First-principles data

Task: estimate the GFN1-xTB (tight binding) result for Si<sub>2</sub>CGe (P-4m2) (at 2.5 GPa).
Answer: cell volume per atom 16.0 Å³/atom

Task: estimate the optB86b-vdW result for SnGeSeTe (P21/m).
Answer: cell volume per atom 27.9 Å³/atom

Q: What does HSE06 hybrid DFT give for CoNi<sub>2</sub>Ga (P4/mmm) (remark: doubtful)?
A: The cell volume per atom is 11.7 Å³/atom.

Measurements on unstrained Al2O3 (C2/m) find a volume of 9.37 Å³/atom (diffraction).
Q: What does rigid-ion Morse (force field) give for theta-Al2O3 (C2/m) (-1% biaxial strain in the (001) plane)?
A: The cell volume per atom is 8.8 Å³/atom.

Q: What does SevenNet-l3i5 (machine-learned potential) give for NiAu<sub>4</sub>Li (P4/mmm)?
A: The cell volume per atom is 16.3 Å³/atom.

Task: estimate the AM05 result for Zr2MoAu (P4/mmm).
Answer: cell volume per atom 18.6 Å³/atom

Task: estimate the HSE06 hybrid DFT result for Al<sub>3</sub>Si<sub>2</sub>N<sub>3</sub>O<sub>4</sub> (I-4m2).
Answer: cell volume per atom 8.7 Å³/atom

Task: estimate the PET-MAD-S 1.6 (machine-learned potential) result for SnGeSSe (Pmmn) (at 0.5 GPa) (remark: doubtful: it relaxed to a cell whose proportions differ from the given one's by over 8%).
Answer: cell volume per atom 24.8 Å³/atom

Task: estimate the DFT-LDA result for MgZn<sub>5</sub>S<sub>2</sub>Se<sub>4</sub> (Cm).
Answer: cell volume per atom 21.4 Å³/atom

Q: What does HSE12 give for MgCuZn<sub>2</sub> (I4/mmm)?
A: The cell volume per atom is 15.0 Å³/atom.

Q: What does vdW-DF3-opt1 give for Zr<sub>3</sub>PtAl<sub>3</sub>Si<sub>2</sub> (P-62m)?
A: The cell volume per atom is 17.0 Å³/atom.

Task: estimate the DFT-LDA result for Ca<sub>6</sub>SnO<sub>8</sub> (Fm-3m) (at 4.5 GPa).
Answer: cell volume per atom 13.3 Å³/atom

Experimentally, unstrained OsB2 (Pmmn) has a volume of 9.18 Å³/atom (diffraction).
Task: estimate the GGA-PBEsol result for orthorhombic OsB2 (Pmmn) (-1% biaxial strain in the (001) plane).
Answer: cell volume per atom 8.9 Å³/atom

Task: estimate the BEEF-vdW result for Rb<sub>2</sub>ZnGeSe<sub>4</sub> (I-42m) (-2% biaxial strain in the (100) plane).
Answer: cell volume per atom 29.6 Å³/atom

Task: estimate the rMS-RPBEl result for Rh7Al (Fm-3m).
Answer: cell volume per atom 13.7 Å³/atom

Task: estimate the HSE06 hybrid DFT result for LaCu<sub>4</sub>In (F-43m).
Answer: cell volume per atom 17.1 Å³/atom

Task: estimate the r2SCAN+SOC result for BaVN3 (Cmcm) (at 8 GPa).
Answer: cell volume per atom 14.5 Å³/atom

Measurements on unstrained V3B4 (Immm) find a volume of 8.52 Å³/atom (diffraction).
Task: estimate the PET-OMat-S (machine-learned potential) result for V3B4 (Immm) (+1% uniaxial strain along [100]).
Answer: cell volume per atom 8.6 Å³/atom

Task: estimate the GGA-PBEsol result for MgZnSeTe (R3m) (+1.6% biaxial strain in the (0001) plane).
Answer: cell volume per atom 27.8 Å³/atom

Q: What does PET-MAD-S 1.6 (machine-learned potential) give for LaPd<sub>4</sub>In<sub>2</sub> (I4/mmm)?
A: The cell volume per atom is 19.2 Å³/atom.

In experiments on unstrained NaO3 (Imm2), the volume is 13.33 Å³/atom (diffraction).
Task: estimate the vdW-DF-C09 result for NaO<sub>3</sub> (P2<sub>1</sub>) (+1% uniaxial strain along [001]).
Answer: cell volume per atom 13.1 Å³/atom

Task: estimate the AM05 result for NbPd<sub>4</sub> (I4/m) (-1% biaxial strain in the (001) plane).
Answer: cell volume per atom 14.7 Å³/atom

Q: What does r2SCANh+SOC give for HgZn<sub>3</sub>S<sub>3</sub>Te (R3m) (-1.6% uniaxial strain along [1-100])?
A: The cell volume per atom is 22.7 Å³/atom.

Task: estimate the r2SCAN meta-GGA result for BaCaZnBi2 (Cmc21) (+1.5% biaxial strain in the (001) plane).
Answer: cell volume per atom 34.1 Å³/atom